DFT results

compound; space group; theory; mean atomic volume [A^3/atom]; measured
Cu2 S4 Sn1; R-3m, #166; GGA-PBE; 20; -
Ba3 Co1 Nb2 O9; P-3m1, #164; r2SCAN+U; 14; -
Sb1 Sc1 Y1; P4/nmm, #129; r2SCAN+rVV10; 25; -
Cr2 Li4 O7 Ru1; P1, #1; r2SCAN+rVV10; 9; -
PdGeS; Cc; r2SCAN+rVV10; 18; -
As2 Sn2 Sr1; R-3m, #166; r²SCAN; 28; volume 27.27 Å³/atom (diffraction)
Al4 Lu3 Pd2; P-62m, #189; r²SCAN; 19; -
Cd3 Ga1 Sb3; P-6m2, #187; r2SCAN+rVV10; 28; -
TiNb2O3; P4/mmm; r²SCAN; 12; -
Co3Zn; Pm-3m; GGA-PBE; 12; -
Mg1 Na1 Sb1; P4/nmm, #129; rev-vdW-DF2; 27; volume 27.57 Å³/atom (diffraction)
Cr1 Nb2 Se4; C2/m, #12; GGA-PBE; 20; volume 19.17 Å³/atom (diffraction)